ordered AlP0.75As0.25 (Amm2), +1.2% [010] uniaxial strain by r²SCAN (remark: without LO-TO splitting) => highest zone-center phonon 428 cm⁻¹
Hf2Ag (Cmcm) by PET-OMat-S (machine-learned potential) => shear modulus (Hill average) 35.02 GPa, Young's modulus (Hill average) 94.44 GPa, highest zone-centre vibration of the computed cell 155.0 cm⁻¹, energy relative to the I4/mmm order 206.8 meV/atom
CaMgAsI (Pmm2), +0.5% (001) biaxial strain by PBEsol => volume 35.9 Å³ per atom
wurtzite GaP (P63mc) by LDA (remark: without LO-TO splitting) => highest zone-center phonon 377 cm⁻¹; vs observed: GaP (zinc blende, F-43m): highest zone-centre phonon = 367 cm⁻¹ (Raman spectroscopy)
CdGeO2Br2 (Pmm2), pressure: 3 GPa by PBE+D3(BJ) => lattice constant a 3.384 Å, lattice constant b 3.648 Å, lattice constant c 8.658 Å, density 5.854 g/cm³, mean distance to the nearest neighbour 2.171 Å, shortest distance from Cd to its first shell of neighbours 2.191 Å
wurtzite InP by HSE06 => calculated smallest direct gap 1.452 eV; vs observed: InP (P63mc): band gap = 1.42 eV (nanostructure, 300 K, photoluminescence)
ordered Mg0.5Zn0.5O (P-4m2), +2.4% biaxial strain in (100), no Poisson relaxation by LDA (remark: doubtful; without LO-TO splitting) => highest zone-center phonon 514 cm⁻¹
elpasolite Rb2NaYF6 by GW (G0W0 from PBE) => calculated band gap 9.96 eV
Na2LiF3 (P-3m1), -1% (0001) biaxial strain by PBEsol+D3(BJ) => lowest optical phonon at the zone centre (negative if imaginary) 148.5 cm⁻¹
Sn3SSeTe (Cm) by PBE => mean distance from the Sn site to its first shell of neighbours 2.986 Å
zinc-blende ZnS (F-43m), -2% uniaxial strain along [111] by PBEsol (remark: without LO-TO splitting) => highest zone-center phonon 287 cm⁻¹; vs observed: unstrained ZnS (F-43m): highest zone-centre phonon = 277.5 cm⁻¹ (16 K, Raman scattering)
Zr3Mo3C2N4 (P-3m1) by PBEsol (remark: without LO-TO splitting) => highest zone-center phonon 612 cm⁻¹
hcp Cu (P63/mmc) by PBEsol => density 9.206 g/cm³, mean distance to the nearest neighbour 2.522 Å, lattice constant a 2.522 Å, lattice constant c 4.163 Å, shortest distance from Cu to another atom 2.522 Å; vs observed: Cu (cubic, Fm-3m): density = 8.92 g/cm³ (293 K)
ZrVCSn (Pmm2) by LAK => density of states within about 0.2 eV of the Fermi level 0.599 states/eV per atom, mean Fermi velocity 3.218 10⁵ m/s
CuGeO2 (P4/nmm) by LDA => formation energy -0.90 eV per atom
BiSbSeTe2, atomically thin sheet by PBE => lattice constant a 4.278 Å, mean distance to the nearest neighbour 3.033 Å, height between the outermost atoms 7.190 Å
cuprite (Cu2O), -1.5% [001] uniaxial strain by rigid-ion Morse (force field) (remark: without LO-TO splitting) => highest zone-center phonon 709 cm⁻¹; vs observed: unstrained Cu2O (cuprite, Pn-3m): highest zone-centre phonon = 605 cm⁻¹ (single crystal, infrared reflectance with Kramers-Kronig transformation)
AlN (Fm-3m), -0.8% biaxial strain in the (111) plane by PBE+D2 => lowest optical phonon at the zone centre (negative if imaginary) 477.6 cm⁻¹
Ta2Nb2Mo2C3 (C2/m), +1.5% biaxial strain in the (001) plane by PBEsol => density of states within about 0.2 eV of the Fermi level 0.388 states/eV per atom, energy relative to the unstrained cell 9.281 meV/atom, mean in-plane stress, positive in tension 7.759 GPa
marshite (CuI), +2% biaxial strain in (111), no Poisson relaxation by rSCAN => calculated smallest direct gap 1.395 eV; vs observed: unstrained CuI (F-43m): band gap = 3.0 eV
NiAs-type MoN (P63/mmc) by PET-MAD-S 1.6 (machine-learned potential) => formation energy -0.29 eV per atom; vs observed: MoN (phase not stated): formation enthalpy = -70 kJ/mol
PtNiRuSi6 (Imm2) by PET-OMat-S (machine-learned potential) (remark: without LO-TO splitting) => highest zone-center phonon 377 cm⁻¹
ordered Zr0.5Hf0.5O2 (Pmc21) by MACE-MPA-0 (machine-learned potential) => formation energy -3.61 eV per atom
LaIr2 (Fd-3m), under uniaxial strain of +2.4% in the [110] direction, other dimensions fixed by PBEsol => calculated band gap 0.00 eV; vs observed: unstrained LaIr2 (Fd-3m): band gap = 0 eV (a metal, no gap)
Hf3V2N5 (Immm), at the lattice parameters of Hf3Zr2N5 by PBE (remark: doubtful) => spin polarisation near the Fermi level 33.89 %, largest spin moment on one atom 1.624 μB
BaBiS2F (P4/nmm) by rev-vdW-DF2 (remark: doubtful: the k-points may have missed a band edge, or a crossing of bands) => calculated band gap 0.83 eV
CdMn3Se4 (P3m1), +1.6% biaxial strain in the (0001) plane by PBE => magnetic moment 1.88 μB per atom
CaH2O2, sheet, +3% biaxial strain in its plane by r²SCAN => calculated band gap 4.42 eV
PdPt3SiGe3 (Pm) by SevenNet-0 (machine-learned potential) => lowest optical phonon at the zone centre (negative if imaginary) 17.61 cm⁻¹
In2CoNiBi2 (R3m) by PBE => calculated band gap 0.00 eV
La2FeAlO6 (P4/mmm) by CHGNet 0.3.0 (machine-learned potential) => volume 11.7 Å³ per atom
stannite-type Cu2HgGeS4 by PBEsol => volume 19.5 Å³ per atom; vs observed: volume = 19.84 Å³/atom (diffraction)